At the SevenNet-l3i5+D3(BJ) (machine-learned potential) level, MgZnSi2O6 (Pmc21) (remark: without LO-TO splitting) shows a top zone-centre optical mode of 796 cm^-1. According to PET-MAD-S 1.6 (machine-learned potential), La1 Li1 S8 W2 (I-4, #82) (remark: without LO-TO splitting) has a top zone-centre optical mode of 471 cm^-1. According to SevenNet-l3i5 (machine-learned potential), monoclinic AlNbO4 (-1.5% biaxial strain in the (001) plane) (remark: without LO-TO splitting) has a top zone-centre optical mode of 920 cm^-1. At the DFT-PBEsol level, Al1 Ga1 In1 P3 (P3m1, #156) (-1% biaxial strain in the (0001) plane) (remark: without LO-TO splitting) shows a top zone-centre optical mode of 439 cm^-1. According to DFT-PBE, F1 Li1 (Fm-3m, #225) (-0.5% biaxial strain in the (001) plane) (remark: without LO-TO splitting) has a top zone-centre optical mode of 286 cm^-1. Experimentally, unstrained F1 Li1 (Fm-3m) has a highest zone-centre phonon of 305.2 cm⁻¹. According to DFT-PBE, YPbPS (P4/mmm) (-3% biaxial strain in the (001) plane) (remark: without LO-TO splitting) has a top zone-centre optical mode of 245 cm^-1. At the PET-OMat-S (machine-learned potential) level, Al1 Hf1 Nb1 Y1 (Pmm2, #25) (remark: without LO-TO splitting) shows a top zone-centre optical mode of 267 cm^-1. According to DFT-PBEsol, Pb2CdWO6 (Imm2) (remark: without LO-TO splitting) has a top zone-centre optical mode of 828 cm^-1. According to DFT-PBE, Al1 In1 Pt5 (P4/mmm, #123) (remark: without LO-TO splitting) has a top zone-centre optical mode of 359 cm^-1. According to rVV10, 1T-Sc2CCl2 (remark: without LO-TO splitting) has a top zone-centre optical mode of 578 cm^-1. At the PBE+D3(BJ) level, Ga1 In1 S1 Se1 (P-6m2, #187) (-3% uniaxial strain along [1-100]) (remark: without LO-TO splitting) shows a top zone-centre optical mode of 325 cm^-1. According to DFT (r2SCAN), CuZn2GaS4 (I-42m) (+2% uniaxial strain along [001]) (remark: without LO-TO splitting) has a top zone-centre optical mode of 353 cm^-1. According to DFT (r2SCAN), C2 Te1 Zn5 (P-62m, #189) (-3% biaxial strain in the (0001) plane) (remark: without LO-TO splitting) has a top zone-centre optical mode of 777 cm^-1. According to SevenNet-0 (machine-learned potential), YGa2AlO6 (Cm) (remark: without LO-TO splitting) has a top zone-centre optical mode of 713 cm^-1. At the DFT (r2SCAN) level, N1 V2 (P-3m1, #164) (remark: without LO-TO splitting) shows a top zone-centre optical mode of 611 cm^-1. At the SevenNet-l3i5 (machine-learned potential) level, Cd2SiO4 (Pbam) (remark: without LO-TO splitting) shows a top zone-centre optical mode of 732 cm^-1. According to SevenNet-0 (machine-learned potential), Co1 P1 Zr1 (F-43m, #216) (remark: without LO-TO splitting) has a top zone-centre optical mode of 248 cm^-1. According to DFT-PBEsol, ordered Ga0.4Al0.6N (R3m, #160) (remark: without LO-TO splitting) has a top zone-centre optical mode of 825 cm^-1. According to DFT (LDA), Ge3 Pb1 (P3m1, #156) (remark: doubtful: differences from other cells or methods may come from unequal k-meshes, smearings or other settings; without LO-TO splitting) has a top zone-centre optical mode of 262 cm^-1. According to DFT-PBE, ordered W0.5Mo0.5 (Cmmm, #65) (+1% biaxial strain in the (100) plane) (remark: without LO-TO splitting) has a top zone-centre optical mode of 232 cm^-1. According to rev-vdW-DF2, Sn3 Y1 (Fm-3m, #225) (on the lattice of YCd3) (remark: without LO-TO splitting) has a top zone-centre optical mode of 153 cm^-1. At the DFT-PBE level, GaYN2 (P3m1) (remark: without LO-TO splitting) shows a top zone-centre optical mode of 606 cm^-1. According to PET-MAD-S 1.6 (machine-learned potential), Hf5 N8 Si1 (R-3m, #166) (remark: without LO-TO splitting) has a top zone-centre optical mode of 838 cm^-1. At the DFT-PBEsol level, Ga1 Li1 (Fd-3m, #227) (remark: without LO-TO splitting) shows a top zone-centre optical mode of 368 cm^-1.